DFT results

ordered Cs$_2$PbCl$_2$I$_{0.5}$Br$_{1.5}$ (space group Amm2) was studied in BEEF-vdW, where its m$_e$* equals 0.38 m₀.
Within HSE06 hybrid DFT, C$_3$S$_2$Ti$_6$ (space group C2/m) is found to have an E$_{form}$ of -1.20 eV per atom.
Within HSE06 hybrid DFT, AgBa$_4$F$_4$Li$_2$NaTe$_4$ (space group I$\bar{4}$2m) is found to have a mass density of 5.181 g/cm³, a mean nearest-neighbour (NN) spacing of 2.779 Å, a length of lattice vector a of 6.424 Å, a unit cell dimension c of 19.89 Å, a mean interatomic distance between silver and its 8 nearest neighbouring atoms of 3.037 Å and a mean interatomic distance between sodium and its 8 nearest neighbouring atoms of 3.075 Å.
C-site Cl (ClC) (site 5 of 6) in C$_6$Cr$_3$NbTa$_2$ (space group P3m1) (1/24 substitution) was studied in DFT (PBEsol), where its density of electronic states g(E) within roughly 0.4 eV on either side of the Fermi level equals 0.567 states/eV per atom, its spin polarization near the Fermi level equals 23.45 %, its net μ$_{spin}$ per cell equals 13.57 Bohr magnetons and its largest atomic spin magnetic moment equals 1.435 Bohr magnetons.
A neutral native S interstitial ($\mathrm{S_{i}}$) in ordered Sn$_{0.8}$Ge$_{0.2}$S$_{0.2}$Se$_{1.8}$ (space group P1) (30-atom supercell) was studied in PBE0 (remark: doubtful: the moment doesn't fit the electron count, so bands are partly filled on this k-mesh), where its net μ$_{spin}$ per cell equals 1 Bohr magnetons and its largest atomic spin magnetic moment equals 0.145 Bohr magnetons.
Within DFT (PBEsol), Al-site Zn (ZnAl) in AlLa$_2$Mg (space group P4/mmm) (1/8 substitution) is found to have a density of electronic states g(E) within roughly 0.4 eV on either side of the Fermi level of 0.848 states/eV per atom.
A (010) film of Ca2MnO4 (about 14 Å thick (on the ordered crystal's own axes)) was studied in HSE06 hybrid DFT, where its largest atomic spin magnetic moment equals 3.060 Bohr magnetons.
A (100)-oriented surface of palladium silicide (Pd$_2$Si) (space group P4/nmm) (t$_{film}$ = 7.4 Å) was studied in r2SCAN meta-GGA, where its mean nearest-neighbour (NN) spacing equals 2.363 Å, its vertical distance between the film's topmost and bottommost nuclei equals 5.899 Å and its closest atom–atom distance equals 2.324 Å.
Within r2SCAN+D4, ordered In$_{0.6}$Al$_{0.4}$As (space group C2/m) is found to have a density of electronic states g(E) within roughly 0.4 eV on either side of the Fermi level of 0.434 states/eV per atom.
wurtzite indium arsenide (space group P6$_3$mc) was studied in PBE0-1/3, where its calculated max. energy gap near E$_F$ equals 1.540 eV and its calculated ε(lowest unoccupied) − ε(highest occupied) equals 1.540 eV. As measured, InAs (wurtzite, P63mc) has a band gap of 0.48 eV (nanostructure, 10 K, polarized photocurrent spectroscopy).
Within MS-PBEl, Bi substituting for Se (site 1 of 2) in BeCdSe2 (space group Pna21) (1 in 16) is found to have a net μ$_{spin}$ per cell of 0.999 Bohr magnetons and a largest atomic spin magnetic moment of 0.279 Bohr magnetons.
A (001) thin film of MgZr (t$_{film}$ ≈ 10 Å, surface ∥ parent {100}_cubic, outermost Mg → Zn) was studied in EV93, where its density of electronic states g(E) within roughly 0.2 eV on either side of the Fermi level equals 1.137 states/eV per atom.
Within r2SCAN meta-GGA, Co substituting for Cu in Cu2HgSiSe4 (space group Pmn21) (1 in 8) is found to have a length of lattice vector a of 8.033 Å, a b lattice parameter of 6.798 Å, a unit cell dimension c of 6.611 Å, a ⟨d$_{NN}$⟩ (dopant site, 4-fold coordination) of 2.415 Å and a change in cell volume per atom of 0.152 %.
Within HSE06 hybrid DFT, ordered AgAlSe$_{0.5}$S$_{1.5}$ (space group C2) is found to have an E$_{form}$ of -0.86 eV per atom.
A (11$\bar{2}$0) thin film of AuBa$_3$ (t ≈ 14 Å, outermost Au atoms replaced with Pd) was studied in DFT (PBEsol), where its density of electronic states g(E) within roughly 0.2 eV on either side of the Fermi level equals 1.214 states/eV per atom.
Within HSE06 hybrid DFT, Al-site Si (SiAl) (4-fold site) in Ag$_4$Al$_3$La$_2$Zn (space group C222) (1/9 substitution) is found to have a density of electronic states g(E) within roughly 0.4 eV on either side of the Fermi level of 0.513 states/eV per atom.
Within HSE06 hybrid DFT, a (001)-oriented surface of C$_3$MnSc$_3$ (space group Cmcm) (t$_{film}$ = 9.3 Å) is found to have a density of electronic states g(E) within roughly 0.2 eV on either side of the Fermi level of 0.345 states/eV per atom.
GaLa$_2$Ni$_2$ (space group C2/c) was studied in r2SCAN meta-GGA, where its length of lattice vector a equals 9.506 Å, its b lattice parameter equals 5.565 Å, its unit cell dimension c equals 8.008 Å, its mass density equals 7.552 g/cm³, its mean nearest-neighbour (NN) spacing equals 2.694 Å and its β (conventional cell) equals 105.2 degrees.
A (010)-oriented surface of Pt$_2$Ti (space group Immm) (t$_{film}$ = 5.7 Å) was studied in r2SCAN meta-GGA, where its E$_{vac}$ − E$_F$ equals 4.43 eV.
Ag$_4$SrZn (space group P$\bar{6}$m2) was studied in r2SCAN+SOC, where its mean atomic volume equals 21.1 Å^3/atom.
A (11$\bar{2}$0)-oriented surface of Pd$_4$Sc$_2$YZn (space group R$\bar{3}$m) (t$_{film}$ = 4.6 Å) was studied in HISS, where its density of electronic states g(E) within roughly 0.2 eV on either side of the Fermi level equals 0.527 states/eV per atom.
Within DFT-LDA, a neutral Ga-on-Mg antisite ($\mathrm{Ga_{Mg}}$) in C$_2$GaMgV$_4$ (space group P$\bar{6}$m2) (32-atom simulation cell, with respect to the elemental phases) (remark: doubtful: it includes the strain energy of another functional's geometry) is found to have an E$_f$ of -1.03 eV.
A (100)-oriented surface of CdSnTe$_4$Zn$_2$ (space group I$\bar{4}$) (t$_{film}$ = 13.0 Å) was studied in r2SCAN+rVV10 (remark: doubtful: the cells may differ in a second way, such as a distortion that only some of them made, so their differences needn't come from the stated change), where its ionisation energy equals 5.14 eV.
Within vdW-DF-cx, a (100)-oriented surface of FeGeHf (space group P4/nmm) (t$_{film}$ = 9.6 Å) (remark: doubtful: it includes the strain energy of another functional's geometry) is found to have a surface energy per unit area of 2.52 J m-2.